According to r²SCAN+D3(BJ), ordered LaI0.5Br2.5 [Cm, no. 8] has a CBM effective mass of 1.77 m_e.
At the GGA-PBEsol level, LiAgBiAsO6 [R3, no. 146] (remark: doubtful: the cell and its end members may not have kept one structure) shows an excess enthalpy over a mechanical mixture of C2 Ag2BiAsO6 and C2 Li2BiAsO6 of 14.18 meV atom⁻¹.
Measurements on unstrained SnS (Pnma) find a volume of 24.54 Å³/atom (diffraction). According to SCAN+rVV10, orthorhombic SnS [Pnma, no. 62] (+3% biaxial strain parallel to (001)) has an atomic volume of 25.0 Å^3/atom.
According to r²SCAN, ordered Sn0.5Ge0.5S0.25Se0.75 [R3m, no. 160] (uniaxially strained by +1.5% along [11-20]) has an atomic volume of 25.4 Å^3/atom.
According to HISS, NaCaLaBr6 [P3] has a K_0 of 35 GPa.
According to PET-MAD-S 1.6 (machine-learned potential), NbTiC [Pmmn, no. 59] (remark: without LO-TO splitting) has a maximum zone-center phonon frequency (no LO-TO splitting) of 637 cm⁻¹.
According to PET-OMat-S (machine-learned potential), La2PdCuGe2 [P-6m2] has a c44 of 27.01 GPa, a Poisson's ratio (Voigt–Reuss–Hill average) of 0.347, a longitudinal wave velocity of the polycrystalline aggregate of 3.903 km s⁻¹, a transverse wave speed c_T in a polycrystalline solid of 1.889 km s⁻¹ and a Debye temperature derived from elastic moduli of 223.0 K.
According to HSE, ordered MgSe0.5Te0.5 [P3m1, no. 156] has a computed minimum direct band gap of 2.633 eV.
According to r²SCAN, ordered In0.5Ga0.5P [P-4m2, no. 115] (2/2 SL) has a density of 4.467 g/cm³, an average distance from each atom to its closest neighbor of 2.442 Å, an a of 4.004 Å, a lattice constant c of 11.43 Å, an average bond length from In to its 4 closest atoms of 2.529 Å and an average bond length from Ga to its 4 closest atoms of 2.394 Å.
According to GGA-PBEsol, Sn2GeSiO8 [C2/m] (remark: without LO-TO splitting) has a maximum zone-center phonon frequency (no LO-TO splitting) of 800 cm⁻¹.
According to HSE, PtCd2 [Fm-3m] has an atomic volume of 21.9 Å^3/atom.
According to GGA-PBEsol, ordered Ga0.5Al0.5P [Pmm2, no. 25] has a formation energy of -0.49 eV/atom.
At the r²SCAN level, AgIn2AsS2 [I-4m2, no. 119] (remark: doubtful: the gap is so narrow that the bands may be inverted) shows a CBM effective mass of 0.05 m_e.
In the lab, unstrained YVO4 (I41/amd) shows a volume of 13.28 Å³/atom (diffraction). According to PET-OMAD-S (machine-learned potential), YVO4 [I41/amd] (+1% uniaxial strain along [001]) has an atomic volume of 13.2 Å^3/atom.
At the HSE level, Ni3AgN [Pm-3m, no. 221] (+1.5% biaxial strain parallel to (001)) shows a magnetization M of 0.26 μ_B/atom.
At the Hartree-Fock level, Ga3AlAs2Sb2 [R3m] (+1% uniaxial strain along [1-100]) shows an E(ε) − E(0) of 1.006 meV atom⁻¹ and a uniaxial stress (tension positive) of 1.234 GPa.